Simulation summary

r2SCAN meta-GGA predicts that Sr5Sn2P6 (Pbam) has a mean atomic volume of 27.1 Å3/atom.
r2SCAN meta-GGA predicts that CsBe2GeAs3 (Ama2) has a mean atomic volume of 21.7 Å3/atom.
r2SCANh predicts that Ca2ZrTiO6 (R3) has a mean atomic volume of 12.8 Å3/atom.
r2SCAN meta-GGA gives K2Li2GeO4 (P-1) a mean atomic volume of 13.8 Å3/atom.
r2SCAN meta-GGA gives LiAgF3 (P21/c) a mean atomic volume of 13.0 Å3/atom.
r2SCAN meta-GGA predicts that FeSb2 (I4/mcm) has a mean atomic volume of 20.5 Å3/atom. As measured, FeSb2 (Pnnm) has a volume of 20.32 Å³/atom (diffraction).
DFT (PBE) gives La2MgCu2 (P4/mbm) a mean atomic volume of 24.9 Å3/atom. Experiment gives it a volume of 24.86 Å³/atom (diffraction).
r2SCAN+rVV10 predicts that NaNiO2 (Pmmn) has a mean atomic volume of 9.7 Å3/atom. In the lab, NaNiO2 (C2/m) shows a volume of 9.98 Å³/atom (diffraction).
r2SCAN meta-GGA gives LiTaFe2H6 (Fm-3m) (ISPIN = 1) a mean atomic volume of 6.7 Å3/atom.
r2SCAN meta-GGA gives Cs3NbF8 (I-42m) a mean atomic volume of 19.3 Å3/atom.
rev-vdW-DF2 gives GaSbTe (Pmc21) a mean atomic volume of 33.3 Å3/atom.
DFT (PBE) predicts that MgAuIn (P-62m) has a mean atomic volume of 20.9 Å3/atom.